{"compound": "monoclinic hafnium niobium vanadium oxide HfNbV₂O₈", "space_group": "C2/m", "method": "PBE", "atomic volume [Å³/atom]": 11.3}
{"compound": "Ga2AsSb", "space_group": "P3m1", "method": "MACE-MPA-0 (machine-learned potential)", "atomic volume [Å³/atom]": 26.9}
{"compound": "monoclinic iron chloride FeCl₂", "space_group": "C2/m", "experiment": "FeCl2 (R-3m): volume = 21.91 Å³/atom (diffraction)", "method": "rVV10", "remark": "not the ground state", "atomic volume [Å³/atom]": 21.3}
{"compound": "orthorhombic tungsten tin sulfide WSnS₄", "space_group": "Imma", "system": "ε_[010] = -0.5%, uniaxial", "method": "PET-OMat-S (machine-learned potential)", "atomic volume [Å³/atom]": 23.6}
{"compound": "cubic rhodium telluride RhTe₂", "space_group": "Pa-3", "experiment": "volume = 22.27 Å³/atom (diffraction)", "method": "PET-OMat-S (machine-learned potential)", "atomic volume [Å³/atom]": 23.1}
{"compound": "tetragonal strontium lead tin oxide Sr₆PbSnO₂", "space_group": "P4/mmm", "system": "ε_[100] = -2%, uniaxial", "method": "LDA", "atomic volume [Å³/atom]": 25.4}
{"compound": "trigonal HgZn₂SeTe₂", "space_group": "P3m1", "system": "2 GPa", "method": "CHGNet 0.3.0 (machine-learned potential)", "remark": "doubtful: it relaxed to a cell whose proportions differ from the given one's by over 8%", "atomic volume [Å³/atom]": 28.0}
{"compound": "orthorhombic yttrium aluminum oxide YAlO₃", "space_group": "Pnma", "system": "ε_[001] = +2%, uniaxial", "experiment": "unstrained YAlO3 (P63/mmc): volume = 12.34 Å³/atom (diffraction)", "method": "PET-OMat-S (machine-learned potential)", "atomic volume [Å³/atom]": 10.5}
{"compound": "orthorhombic vanadium oxide V₂O₅", "space_group": "Cmmm", "experiment": "V2O5 (Pmmn): volume = 12.65 Å³/atom (diffraction)", "method": "PET-MAD-S 1.6 (machine-learned potential)", "atomic volume [Å³/atom]": 11.3}
{"compound": "orthorhombic scandium barium tantalum oxide ScBa₂TaO₆", "space_group": "Amm2", "method": "TPSS", "atomic volume [Å³/atom]": 14.2}
{"compound": "cubic intermetallic Nb₃Au", "space_group": "Pm-3n", "system": "ε_[110] = +3%, uniaxial", "experiment": "unstrained Nb3Au (Pm-3n): volume = 17.56 Å³/atom (diffraction)", "method": "PBEsol", "atomic volume [Å³/atom]": 17.4}
{"compound": "orthorhombic GeSi₃C₃Sn", "space_group": "Pmm2", "method": "PET-MAD-S 1.6 (machine-learned potential)", "atomic volume [Å³/atom]": 13.5}
{"compound": "monoclinic intermetallic AuCu₃Sn₄", "space_group": "C2", "system": "(001) biaxial strain, ε = -1%", "method": "LDA", "atomic volume [Å³/atom]": 18.6}
{"compound": "rhombohedral Sr₂NCl", "space_group": "R-3m", "experiment": "volume = 22.81 Å³/atom (diffraction)", "method": "r²SCAN", "atomic volume [Å³/atom]": 23.1}
{"compound": "HfMoC2", "space_group": "P4/mmm", "method": "PBE", "atomic volume [Å³/atom]": 11.4}
{"compound": "chalcopyrite AgGaSe2", "space_group": "I-42d", "experiment": "volume = 24.26 Å³/atom (diffraction)", "method": "PET-MAD-S 1.6 (machine-learned potential)", "atomic volume [Å³/atom]": 24.9}
{"compound": "PtS", "space_group": "P42/mmc", "system": "+2% biaxial strain in the (001) plane", "experiment": "unstrained PtS (P42/mmc): volume = 18.36 Å³/atom (diffraction)", "method": "PW91", "atomic volume [Å³/atom]": 19.5}
{"compound": "tetragonal mercury bromide HgBr", "space_group": "I4/mmm", "experiment": "volume = 30.00 Å³/atom (diffraction)", "method": "MACE-MPA-0+D3(BJ) (machine-learned potential)", "atomic volume [Å³/atom]": 31.6}
{"compound": "MnSn", "space_group": "P213", "method": "PBEsol", "atomic volume [Å³/atom]": 16.4}
{"compound": "rhombohedral perovskite LaAlO₃", "system": "(0001) biaxial strain, ε = -2%", "experiment": "unstrained LaAlO3 (R-3c): volume = 10.85 Å³/atom (diffraction)", "method": "PET-MAD-S 1.6 (machine-learned potential)", "remark": "doubtful", "atomic volume [Å³/atom]": 10.5}
{"compound": "cubic perovskite AgNbO₃", "experiment": "AgNbO3 (Pbcm): volume = 12.15 Å³/atom (292 K, diffraction)", "method": "r²SCAN", "atomic volume [Å³/atom]": 12.4}
{"compound": "orthorhombic intermetallic CoFe₂", "space_group": "Cmmm", "method": "LDA", "atomic volume [Å³/atom]": 10.6}
{"compound": "alpha-cristobalite-like CO2", "space_group": "P41212", "system": "+1.5% uniaxial strain along [001]", "experiment": "unstrained CO2 (Pa-3): volume = 14.82 Å³/atom (150 K, diffraction)", "method": "PET-OMAD-S+D3(BJ) (machine-learned potential)", "atomic volume [Å³/atom]": 7.5}
{"compound": "orthorhombic scandium lead sulfide Sc₂PbS₄", "space_group": "Pnma", "system": "(001) biaxial strain, ε = +1.2%", "experiment": "unstrained Sc2PbS4 (Pnma): volume = 21.40 Å³/atom (diffraction)", "method": "PBEsol", "atomic volume [Å³/atom]": 21.3}
{"compound": "tetragonal tin oxide SnO₂", "space_group": "I-42d", "experiment": "SnO2 (P42/mnm): volume = 11.92 Å³/atom (diffraction)", "method": "PBE+D3", "atomic volume [Å³/atom]": 21.9}
{"compound": "tetragonal barium titanium germanide BaTiGe", "space_group": "P4/nmm", "system": "(001) biaxial strain, ε = +1.6%", "method": "r²SCAN", "atomic volume [Å³/atom]": 33.4}
{"compound": "orthorhombic barium strontium zirconium oxide BaSrZr₂O₆", "space_group": "Amm2", "system": "(010) biaxial strain, ε = +1.5%", "method": "PET-OMat-S (machine-learned potential)", "atomic volume [Å³/atom]": 15.2}
{"compound": "Cu2ScGaO4", "space_group": "P-3m1", "method": "MACE-MPA-0 (machine-learned potential)", "atomic volume [Å³/atom]": 12.4}
{"compound": "hexagonal palladium ruthenium silicide PdRuSi", "space_group": "P-62m", "method": "PET-OMat-S (machine-learned potential)", "atomic volume [Å³/atom]": 14.2}
{"compound": "tetragonal intermetallic TaNbCo₆", "space_group": "P4/mmm", "system": "ε_[100] = -1%, uniaxial", "method": "PBEsol", "atomic volume [Å³/atom]": 11.5}
{"compound": "rhombohedral sodium fluoride Na₂F₃", "space_group": "R-3c", "method": "PBEsol", "atomic volume [Å³/atom]": 14.1}
{"compound": "monoclinic cobalt boride Co₄B₃", "space_group": "C2/c", "system": "(100) biaxial strain, ε = -1.5%", "method": "PBE", "atomic volume [Å³/atom]": 8.1}